| Formula | Symmetry | Case | Functional | Remark | Result | observed |
|---|---|---|---|---|---|---|
| VIr2 | I41/amd | (001) surface, 5.8 Å film | r2SCAN | - | calculated Eg 0.0 eV | - |
| trigonal La3ZnIn2 | P-3m1, #164 | (10-10) facet, 9.4 Å slab | r2SCAN+D3(BJ)+SOC | - | work function 3.1 eV | - |
| tetragonal RuIr4Co3 | P4/mmm, #123 | (110) facet, 9.3 Å slab | PBEsol | doubtful | magnetic moment per atom 0.3 μ_B/atom | - |
| triclinic Zr2Ti4MoN7 | P-1, #2 | neutral nitrogen vacancy (V_N) (next to 2 Mo and 4 Ti), 42 atoms/cell | r2SCAN | - | mean radial displacement of the defect's first coordination shell (positive outward) -0.074 Å; largest atomic shift in the host crystal 0.189 Å | - |
| tetragonal BaCaLa | P4/nmm, #129 | - | r2SCAN | - | formation energy 0.1 eV atom⁻¹ | - |
| tetragonal RuAl2 | I4/mmm, #139 | antimony atom occupying an aluminum lattice site (Sb_Al), on 1 of 32 sublattice sites | HSE06 | - | calculated maximum gap around the Fermi energy 0.395 eV; calculated energy gap between occupied and unoccupied states 0.000 eV | undoped RuAl2 (Fddd): band gap 0.3 eV (polycrystal, 95% dense, Arrhenius fit of resistivity above 500 K) |
| hexagonal SrAu2In | P63/mmc, #194 | - | PBEsol | - | lowest zone-centre optic mode frequency (negative when imaginary) 47.58 cm-1 | - |
| Cd6ZnS2Se5 | R3m | neutral Cd vacancy (site 1 of 6), 42-atom cell | PBE0 | doubtful: the run may have ended in a false, metastable or unconverged electronic or spin state | calculated maximum gap around the Fermi energy 1.099 eV; M_tot per cell 0.000 Bohr magnetons; largest local magnetic moment (spin contribution) 0.074 Bohr magnetons | - |
| NiAu2Zn | - | slab model of the (110) surface, ≈8 Å thick, Au → Ag substitution at the outermost Au sites | rev-vdW-DF2 | - | DOS within ~0.2 eV of EF 0.495 states/eV per atom | - |
| monoclinic TaNb11 | P2/m, #10 | - | PBEsol | - | calculated Eg 0.0 eV | - |
| rhombohedral Zr3Ti4N7 | R-3m, #166 | - | r2SCAN | - | DOS within ~0.4 eV of EF 0.374 states/eV per atom | - |
| tetragonal ThRh2B2C | I4/mmm, #139 | sulfur atom occupying a boron lattice site (S_B), on 1 of 10 sublattice sites | r2SCAN | - | DOS within ~0.4 eV of EF 0.284 states/eV per atom | - |
| tetragonal HfPd4In3 | I4/mmm, #139 | neutral palladium on the hafnium site (Pd_Hf), 32-atom host supercell, chemical potentials taken from the elemental phases | vdW-DF-cx | doubtful: it includes the strain energy of another functional's geometry | E_form 1.2 eV | - |
| tetragonal Ni8In2P | P4/mmm, #123 | selenium atom occupying a phosphorus lattice site (Se_P), on 1 of 4 sublattice sites | HSE06 | - | DOS within ~0.4 eV of EF 0.365 states/eV per atom | - |
| GeSi5N8 | I-4 | neutral Si vacancy (site 1 of 2), 28-atom cell | r2SCAN | doubtful: the cell isn't fully relaxed | calculated maximum gap around the Fermi energy 2.776 eV; calculated energy gap between occupied and unoccupied states 0.551 eV | - |
| 2H-moly disulfide | - | palladium atom occupying a molybdenum lattice site (Pd_Mo), on 1 of 18 sublattice sites | r2SCAN+D3(BJ) | - | energy of substitution 5.1 eV | - |